Compound  Symmetry  System  experiment  Method  Remark  Result
MgZn3Te2SSe  Amm2  -  -  DFT (r2SCAN)  -  mean electronic dielectric constant ε_∞ 6.343; directionally averaged long-wavelength refractive index 2.518
VTaN₂  P321, no. 150  -  -  PET-OMAD-S (machine-learned potential)  -  G_VRH 167.4 GPa; Hill Young's modulus E_H 422.5 GPa; elastic constant C11 484.9 GPa; elastic constant C12 227.9 GPa; elastic constant C13 151.1 GPa; elastic constant C33 634.0 GPa
Cd₄K₂RbCsAs₄  C2/m, no. 12  uniaxial strain ε = +2.4% along [001]  -  DFT (r2SCAN)  doubtful: the gap is so narrow that the bands may be crossed or inverted  calculated direct gap E_g,dir 0.048 eV
Nb  Im-3m  -2% biaxial strain in the (001) plane  unstrained Nb (Im-3m): volume = 17.98 Å³/atom (diffraction)  DFT (PBEsol)  -  mean atomic volume 17.1 Å^3/atom
TiTaB₄  Pmma, no. 51  superlattice with a 2 + 2 repeat  -  DFT (r2SCAN)  -  Ta–neighbour distance averaged over the 12 closest atoms 2.412 Å
MgCaBa  I4mm, no. 107  -  -  DFT-LDA  -  mean atomic volume 37.5 Å^3/atom
Ti₂CN  P3̄m1, no. 164  -  -  DFT (r2SCAN)  -  cell length a 3.028 Å; lattice constant c 14.82 Å; density ρ 5.154 g/cm^3; average nearest-neighbor distance 2.122 Å
CSe₂  Cmce, no. 64  at 1.5 GPa  -  rVV10  -  mean atomic volume 25.0 Å^3/atom
PdRhTi₄  P4/mmm, no. 123  -  -  DFT (PBEsol)  -  minimum optical phonon frequency ω_min at the Γ point (imaginary modes negative) 104.5 cm-1
CdBe₄MgTe₆  P3, no. 143  -  -  DFT (PBEsol)  -  bulk modulus K 51 GPa
WNbSi2  P4mm  -  -  DFT (PBEsol)  -  elastic constant C13 166.2 GPa; elastic constant C33 379.0 GPa; elastic constant C44 142.3 GPa; free-carrier plasma energy averaged over all directions 3.997 eV; Drude ħω_p (ab-plane component) 4.602 eV; intraband plasma frequency ω_p (E ∥ c) 2.359 eV
In₃P₂As  Pmn2₁, no. 31  -  -  DFT (PBEsol)  -  mean atomic volume 26.3 Å^3/atom